We ran PET-OMAD-S (machine-learned potential) on B2 ruthenium aluminide (space group Pm-3m) and found that its Voigt-Reuss-Hill Poisson ratio ν$_{VRH}$ is 0.292, its polycrystalline P-wave velocity is 6.453 km s⁻¹, its polycrystalline transverse sound velocity is 3.499 km s⁻¹ and its θ$_{D}$ from the mean sound velocity is 492.4 K. Measurements on it find a Poisson's ratio of 0.28 (polycrystal, experimental column of Table 8).
When L12 AuAg3 (space group Pm-3m) is calculated with DFT (PBEsol), the Voigt-Reuss-Hill Poisson ratio ν$_{VRH}$ is 0.376, the polycrystalline P-wave velocity is 3.726 km s⁻¹, the polycrystalline transverse sound velocity is 1.664 km s⁻¹ and the θ$_{D}$ from the mean sound velocity is 218.7 K.